With DFT (r2SCAN), we obtain for Zn4O3S [R3m] an atomic volume of 13.5 A^3/atom.
Calculations on BaOsSi [P4/nmm, no. 129] (wavelength: 633, thickness: 10) with PBEsol, from the optical spectrum yield a Drude plasma frequency of 2.33 eV.
With r²SCAN, from the Fermi surface, we obtain for Er2Ni2Sn [P4/mbm] a mean intraband plasma frequency of 4.19 eV.
With DFT (r2SCAN), we obtain for TiGeSi [Cmcm, no. 63] an atomic volume of 15.2 A^3/atom.
With DFT (r2SCAN), we obtain for Zr8O2N3 [R-3m, no. 166] (temperature: 300) (remark: without scattering by electrons; metallic, and in good metals electrons carry most of the heat; the lattice part leaves out scattering by electrons, so may be too high) a lattice thermal conductivity along the most conductive direction at 300 K (BTE, r2SCAN) of 19.20 W/(m·K), a κL (avg., isotopically pure, 300 K, r2SCAN-BTE) of 18.48 W/(m·K), a phononic thermal conductivity κph parallel to the crystallographic a axis at 300 K from the BTE at the r2SCAN level of 19.20 W/(m·K), a BTE-calculated b-direction phonon thermal conductivity κph at 300 K in r2SCAN of 19.20 W/(m·K) and a c-axis phonon thermal conductivity κph at T = 300 K (Boltzmann transport equation, r²SCAN meta-GGA) of 12.15 W/(m·K).
Calculations on Ge3TeSe2 [P3m1, no. 156] with DFT (r2SCAN) yield a calculated Kane energy at the minimum direct band gap of 1.79 eV.
Calculations on a (100) slab of Al2SbP [P-4m2, no. 115] with DFT (r2SCAN) yield a surface energy of 0.72 J/m2.
Calculations on a (011) slab of SrMo5O8 [P21/c, no. 14] with DFT (r2SCAN) yield a surface energy of 1.11 J/m2.
With r²SCAN, at 300 K with vibrations, we obtain for C40 niobium disilicide a mean atomic volume at T = 300 K (r²SCAN, lattice vibrations included) of 14.69 A^3/atom. In the lab, NbSi2 (P6222) shows a volume of 14.60 Å³/atom (diffraction).
With an optimally tuned hybrid with spin-orbit coupling, we obtain for paralaurionite (lead chloride hydroxide) a calculated band gap of 4.37 eV.
With Boltzmann equation in r²SCAN+U, we obtain for Cu2Mg(PO4)2 [P1, no. 1] a κC/(κP + κC) at T = 300 K (r2SCAN+U phonon BTE) of 4.58 % and an average frequency-normalised phonon broadening at 300 K from r2SCAN+U Boltzmann transport calculations of 1.78 %.
With r²SCAN+rVV10, we obtain for MgBi2 [C2/m, no. 12] a hyperbolic bandwidth of 0.00 eV, a chroma C* of 1, a L* of 85.6, a CIELAB red–green component of 0.00, a b* color value (+ yellow, − blue) of -1 and a minimum ħω_p over polarizations of 3.05 eV.